Simulation summary

According to DFT-PBEsol, tetragonal V2MnRu [No. 123] (in the unit cell of V2MnCo) has a N(E) within ~0.2 eV of E_F of 0.716 states/eV per atom and a Fermi-surface average of v_F of 3.348 10⁵ m/s. According to DFT-PBEsol, cubic Sr2ZrPbO6 [No. 225] has a crystallographic density D_x of 6.512 g/cm³, a mean nearest-neighbor separation of 2.238 Å, an a of 8.344 Å and a mean Pb-site bond distance (CN = 6) of 2.121 Å. According to TPSS, BaPbAsI [Pmm2] (remark: doubtful: the gap is so narrow that the bands may be inverted) has a reciprocal of the direction-averaged inverse hole effective mass of 0.875 m_0. At the PET-MAD-S 1.6 (machine-learned potential) level, monoclinic VW2Ge3Si3 [No. 8] (-3% (001) biaxial strain) shows a strain energy per atom of 36.67 meV/atom and a mean biaxial stress (tension positive) of -15.07 GPa. At the DFT-r2SCAN level, monoclinic NiIn2O4 [No. 5] shows a largest atomic spin magnetic moment of 1.650 μB. At the DFT-r2SCAN level, rhombohedral perovskite KNbO3 shows a compression modulus of 125 GPa. Experimentally, KNbO3 (Amm2) has a bulk modulus of 142 GPa (high-pressure X-ray diffraction). According to DFT-PBE, monoclinic ordered Sn0.5Ge0.5Sb2Te4 [No. 8] (uniaxial strain ε = -2% along [001]) has a distance from tin to the furthest atom in its first coordination sphere of 3.537 Å and a mean transverse normal strain of 0.230 %. At the DFT (LDA) level, tetragonal Zn2SiO4 [No. 121] shows an electron effective mass of 0.36 m_0. At the PBE+D2 level, trigonal ordered In0.5Ga0.5S0.25Se0.75 [No. 156] shows a calculated band gap E_g of 0.67 eV. According to DFT-PBEsol, orthorhombic ScInAlN3 [No. 44] has an a of 3.101 Å, a unit-cell parameter b of 4.470 Å, a c-axis lattice parameter of 9.302 Å, a crystallographic density D_x of 5.893 g/cm³, a mean nearest-neighbor separation of 2.126 Å and a minimum first-shell distance around Sc of 2.141 Å. According to DFT-PBEsol, trigonal ordered Cd0.5Zn0.5S0.75Se0.25 [No. 156] (-3% (0001) biaxial strain) has a strain energy per atom of 14.92 meV/atom and a mean biaxial stress (tension positive) of -3.436 GPa. According to DFT-PBEsol, trigonal Mg4WSiO8 [No. 156] has an E_form of -2.41 eV/atom.